Q: What does LAK give for a film with its surfaces parallel to the (110) planes of ZnGeAs$_2$ (≈8-Å-thick layer)?
A: The CBM depth below vacuum is 4.52 eV.

Task: estimate the GGA-PBEsol result for rhombohedral Bi(11-20) (R-3m, #166) (t$_{film}$ = 6.9 Å).
Answer: CBM depth below vacuum 4.12 eV

Q: What does r²SCAN give for In$_2$AsSb(11-20) (P3m1, #156) (t$_{film}$ = 8.9 Å) (remark: doubtful: it includes the strain energy of another functional's geometry)?
A: The surface energy is 0.39 J/m2.

Task: estimate the GGA-PBEsol result for Al$_3$Co$_6$TaNiTi (Pmm2, #25).
Answer: average distance between Ni and its 12 nearest neighbours 2.613 Å

Q: What does DFT-LDA give for TlNi$_2$S$_2$(101) (I4/mmm, #139) (t$_{film}$ = 3.6 Å)?
A: The average DOS within approximately ±0.2 eV of the Fermi level is 0.621 states/eV per atom.

Task: estimate the DFT-LDA result for tellurium substituting for arsenic (next to 1 Ga and 3 In) in Ga$_2$InAs$_2$Sb (P3m1, #156) (12.5% Te-doped).
Answer: length of lattice vector a 4.222 Å, lattice parameter c 10.34 Å, mean distance between the dopant and its 4 nearest neighbours 2.787 Å and lattice volume change on a per-atom basis 2.974 %

Task: estimate the GGA-PBE result for hexagonal GaN(10-10) (t$_{film}$ = 8.3 Å) (remark: doubtful: it includes the strain energy of another functional's geometry).
Answer: surface energy 1.78 J/m2

Q: What does PET-MAD-S 1.6 (machine-learned potential) give for LuYOsAg (F-43m)?
A: The bulk modulus B$_0$ is 96 GPa.

Q: What does RPBE give for ZrCo6Ge6 (P6/mmm) (remark: doubtful: the average over energy may be far from the value at the Fermi level itself, and can even change the other way)?
A: The average DOS within approximately ±0.4 eV of the Fermi level is 0.668 states/eV per atom.

Task: estimate the PBE+D3(BJ) result for a sheet of Ga3Se2S (Cm) (2 layers).
Answer: electron effective mass 0.17 mₑ

Q: What does GGA-PBE give for Zr2Ta3 (R-3m)?
A: The average DOS within approximately ±0.2 eV of the Fermi level is 1.626 states/eV per atom.

Q: What does HSE06@PBE give for B1 PbTe(110) (t$_{film}$ = 9.3 Å)?
A: The CBM depth below vacuum is 3.68 eV.
In the lab, PbTe (Fm-3m) shows an electron affinity of 4.6 eV (photoemission).

Q: What does HSE06@PBE give for Ca$_2$BaS$_3$(11-20) (P-3m1, #164) (t$_{film}$ = 6.2 Å)?
A: The calculated electronic band gap is 2.53 eV.

Task: estimate the r²SCAN result for Cu$_2$Sb (P4/nmm, #129).
Answer: length of lattice vector a 4.001 Å and lattice parameter c 6.055 Å
Measurements on Cu2Sb (P4/nmm) find a = 3.992, c = 6.091 Å (tetragonal).

Task: estimate the GGA-PBE result for zirconium substituting for indium in In$_2$CdO$_4$ (I4$_1$/amd, #141) (site fraction 1/8).
Answer: length of lattice vector a 6.619 Å, lattice parameter c 9.375 Å, mean distance between the dopant and its 6 nearest neighbours 2.138 Å and lattice volume change on a per-atom basis 1.102 %

Task: estimate the PET-OMAD-S (machine-learned potential) result for NbTaC(11-20) (P3m1, #156) (t$_{film}$ = 7.8 Å).
Answer: surface energy 3.33 J/m2

Task: estimate the HSE06@PBE result for PdP$_2$ (C2/c, #15).
Answer: calculated electronic band gap 0.93 eV
Experimentally, it has a band gap of 0.65 eV.

Q: What does DFT-LDA give for Ca2ZrTiO6 (I4/m)?
A: The highest zone-center phonon frequency of the computed cell is 844.3 1/cm.

Task: estimate the PET-OMAD-S (machine-learned potential) result for PdTiSi$_2$ (Pmn2$_1$, #31).
Answer: bulk modulus B$_0$ 157 GPa

Q: What does PBE+D3(BJ) give for PtSnS$_4$ (C2/m, #12)?
A: The mean interlayer distance is 5.572 Å.

Task: estimate the GGA-PBEsol result for ScNaSi$_2$O$_6$(001) (C2/c, #15) (t$_{film}$ = 5.1 Å).
Answer: average nearest-neighbor distance 1.708 Å, slab thickness between the outermost nuclei 5.000 Å and closest atom–atom distance 1.562 Å

Task: estimate the GGA-PBE result for Al$_3$Cu(11-20) (R-3m, #166) (t$_{film}$ = 5.7 Å).
Answer: calculated electronic band gap 0.00 eV

Task: estimate the GGA-PBE result for the (100) surface of rutile SnO2 (P42/mnm) (9.6 Å film).
Answer: average nearest-neighbor distance 2.051 Å, slab thickness between the outermost nuclei 9.384 Å and closest atom–atom distance 2.021 Å

Q: What does PBE+D3(BJ) give for an atomically thin sheet of Sn$_5$CdO$_6$ (Pm, #6) (thickness 1 layer) (remark: doubtful)?
A: The CBM depth below vacuum is 3.62 eV.